Computed values

- Ca2Sc3O6 [C2/m]: PBEsol (remark: without LO-TO splitting) maximum zone-center phonon frequency (no LO-TO splitting) 507 cm^-1
- Au2CuSn [P4/mmm]: HSE06 (remark: without LO-TO splitting) maximum zone-center phonon frequency (no LO-TO splitting) 140 cm^-1
- K3CeSb2S8 [P2_1/c]: MACE-MPA-0 (machine-learned potential) (remark: without LO-TO splitting) maximum zone-center phonon frequency (no LO-TO splitting) 386 cm^-1
- NaLaTi2O6 (sodium lanthanum titanate) [P4/mmm]: MACE-MPA-0 (machine-learned potential) (remark: without LO-TO splitting) maximum zone-center phonon frequency (no LO-TO splitting) 781 cm^-1
- Li2CN2 (lithium cyanamide) [I4/mmm], (001) in-plane biaxial strain of -0.5%: LDA (remark: without LO-TO splitting) maximum zone-center phonon frequency (no LO-TO splitting) 2100 cm^-1; vs measured: unstrained Li2CN2 (I4/mmm): highest zone-centre phonon 2035 cm⁻¹ (powder, diffuse-reflectance FTIR)
- Li2HgSiSSe3 [Cm]: MACE-MPA-0 (machine-learned potential) (remark: without LO-TO splitting) maximum zone-center phonon frequency (no LO-TO splitting) 464 cm^-1
- ScWN3 [Pmc21]: PBEsol (remark: without LO-TO splitting) maximum zone-center phonon frequency (no LO-TO splitting) 912 cm^-1
- LiH3N3C3S3Cl [R3m]: PBEsol (remark: without LO-TO splitting) maximum zone-center phonon frequency (no LO-TO splitting) 3239 cm^-1
- Pb2SnSTe2 [I4/mmm]: SevenNet-0 (machine-learned potential) (remark: without LO-TO splitting) maximum zone-center phonon frequency (no LO-TO splitting) 203 cm^-1
- InAgS [R-3m]: PET-OMat-S (machine-learned potential) (remark: without LO-TO splitting) maximum zone-center phonon frequency (no LO-TO splitting) 331 cm^-1
- BeCu2SnTe4 [I-4]: PET-MAD-S 1.6 (machine-learned potential) (remark: without LO-TO splitting) maximum zone-center phonon frequency (no LO-TO splitting) 413 cm^-1
- SrTlO6Cl [P312]: MACE-MPA-0 (machine-learned potential) (remark: without LO-TO splitting) maximum zone-center phonon frequency (no LO-TO splitting) 626 cm^-1
- Sr2PbO4 (strontium orthoplumbate) [I4/mmm]: vdW-DF-C09 (remark: without LO-TO splitting) maximum zone-center phonon frequency (no LO-TO splitting) 652 cm^-1
- MgSc2Ge2 [P4/mbm]: PET-MAD-S 1.6 (machine-learned potential) (remark: without LO-TO splitting) maximum zone-center phonon frequency (no LO-TO splitting) 294 cm^-1
- In4GaPSb4 [Imm2]: SevenNet-0 (machine-learned potential) (remark: without LO-TO splitting) maximum zone-center phonon frequency (no LO-TO splitting) 261 cm^-1
- Ba2CoLiN [P4/mmm]: PET-OMat-S (machine-learned potential) (remark: without LO-TO splitting) maximum zone-center phonon frequency (no LO-TO splitting) 701 cm^-1
- Al7As5Sb2 [R3m]: PET-OMAD-S+D3(BJ) (machine-learned potential) (remark: without LO-TO splitting) maximum zone-center phonon frequency (no LO-TO splitting) 381 cm^-1
- Al5InNP3As2 [Pm]: PBEsol (remark: without LO-TO splitting) maximum zone-center phonon frequency (no LO-TO splitting) 528 cm^-1
- Si2GeSn [Pmm2], +4.5% (001) biaxial strain, out-of-plane dimension fixed: PET-OMAD-S (machine-learned potential) (remark: without LO-TO splitting) maximum zone-center phonon frequency (no LO-TO splitting) 389 cm^-1
- Y5Ga3N8 [C222]: PET-OMat-S (machine-learned potential) (remark: without LO-TO splitting) maximum zone-center phonon frequency (no LO-TO splitting) 659 cm^-1
- Cu4GeSb3 [Pm-3m]: PET-OMAD-S (machine-learned potential) (remark: without LO-TO splitting) maximum zone-center phonon frequency (no LO-TO splitting) 182 cm^-1
- Gd3Pb7 [Cmmm]: MACE-MPA-0 (machine-learned potential) (remark: without LO-TO splitting) maximum zone-center phonon frequency (no LO-TO splitting) 106 cm^-1
- Sc4PtNi2Sn [R-3m]: HSE06 (remark: without LO-TO splitting) maximum zone-center phonon frequency (no LO-TO splitting) 254 cm^-1
- FeNi5 [C2/m]: MACE-MPA-0 (machine-learned potential) (remark: without LO-TO splitting) maximum zone-center phonon frequency (no LO-TO splitting) 274 cm^-1
- YScCSe [P6_3mc]: HSE06 (remark: without LO-TO splitting) maximum zone-center phonon frequency (no LO-TO splitting) 577 cm^-1
- TiCo3Al2 [P4/mmm]: r2SCAN (remark: doubtful; without LO-TO splitting) maximum zone-center phonon frequency (no LO-TO splitting) 384 cm^-1
- Sc6Se5 [C2/m]: PET-MAD-S 1.6 (machine-learned potential) (remark: without LO-TO splitting) maximum zone-center phonon frequency (no LO-TO splitting) 264 cm^-1
- LaFe2Zn2C [P4/mmm]: PBEsol (remark: without LO-TO splitting) maximum zone-center phonon frequency (no LO-TO splitting) 533 cm^-1
- IrCo2Ni2Si10 [R3m]: MACE-MPA-0 (machine-learned potential) (remark: without LO-TO splitting) maximum zone-center phonon frequency (no LO-TO splitting) 359 cm^-1
- KGaSiS4 [I-4]: SevenNet-l3i5 (machine-learned potential) (remark: without LO-TO splitting) maximum zone-center phonon frequency (no LO-TO splitting) 462 cm^-1
- CoCu3 [Cmmm]: r2SCAN (remark: without LO-TO splitting) maximum zone-center phonon frequency (no LO-TO splitting) 269 cm^-1
- Sr2Au10AlGa [P-4m2]: SevenNet-0 (machine-learned potential) (remark: without LO-TO splitting) maximum zone-center phonon frequency (no LO-TO splitting) 213 cm^-1